Calculated properties

CuPt-ordered Ga<sub>0.5</sub>Al<sub>0.5</sub>As (11-20) (16.1 Å film) was studied in PBEsol, where its mean distance to the nearest neighbour equals 2.451 Å, its distance between the film's outermost nuclei equals 14.57 Å and its shortest distance between two atoms equals 2.428 Å.

Lu substituting for Sc in ScNbCo2Sb2 in R3m (1 in 4) was studied in rev-vdW-DF2, where its calculated widest gap near the Fermi level equals 0.957 eV and its calculated gap between filled and empty levels equals 0.957 eV.

A Cu-on-Be substitution (Cu<sub>Be</sub>) in beryllium phosphide (Be<sub>3</sub>P<sub>2</sub>) in Ia-3 (1 in 24) was studied in LDA, where its calculated widest gap near the Fermi level equals 0.785 eV and its calculated gap between filled and empty levels equals 0.000 eV.

ordered PtGe<sub>0.25</sub>Si<sub>0.75</sub> in P2<sub>1</sub>/m was studied in PBEsol, where its formation energy equals -0.68 eV/atom.

Within PBE, Ga<sub>2</sub>NP (100) in Pmn2<sub>1</sub> (3.5 Å film) (remark: doubtful: it includes the strain energy of another functional's geometry) is found to have a surface energy of 0.46 J/m2.

The (0001) surface of rhombohedral Bi in R-3m (7.8 Å film) was studied in LDA, where its density of states within about 0.2 eV of the Fermi level equals 0.159 states/eV per atom.

Within RPBE+D3, wurtzite gallium phosphide (11-20) in P6<sub>3</sub>mc (7.7 Å film) is found to have an electron affinity of 3.67 eV. Experimentally, GaP (F-43m) has an electron affinity of 3.8 eV.

Within PBE, orthorhombic zinc silicon nitride (100) in Pna2<sub>1</sub> (7.9 Å film) is found to have an ionization potential of 5.51 eV.

Within r²SCAN, neutral Cr on the Hf site (Cr<sub>Hf</sub>) (next to 3 C and 3 N) in CrHf<sub>2</sub>CN<sub>2</sub> in P3m1 (24-atom cell, from the pure elements) (remark: doubtful: it includes the strain energy of another functional's geometry) is found to have a formation energy of 3.74 eV.

Within LDA, a free-standing 2D crystal of LiPO<sub>2</sub>H<sub>2</sub> in C2/m (2 layers) is found to have a calculated smallest direct gap of 5.042 eV.

Within PBE, the (010) surface of FeB-type YNi in Pnma (8.2 Å film) is found to have a work function of 3.39 eV.

η-AuSn<sub>4</sub> (001) in Ccce (9.8 Å film) was studied in PBE, where its surface energy equals 0.42 J/m2.

A neutral O monovacancy (V<sub>O</sub>) (site 2 of 8) in ordered Hf<sub>0.25</sub>Zr<sub>0.25</sub>Ti<sub>0.5</sub>O<sub>2</sub> in Cm (36-atom cell, from the pure elements) was studied in SevenNet-l3i5+D3(BJ) (machine-learned potential), where its formation energy equals 5.47 eV.

Within HSEsol, the (100) surface of InGa2As3 in Imm2 (6.1 Å film) is found to have an electron affinity of 4.63 eV.

copper tin oxide (CuSn<sub>3</sub>O<sub>4</sub>) in P4mm was studied in rev-vdW-DF2, where its density of states within about 0.4 eV of the Fermi level equals 0.202 states/eV per atom.

Within PBEsol, a neutral F interstitial in rock-salt NaF in Fm-3m (32-atom cell) is found to have a largest spin moment on one atom of 0.437 μB.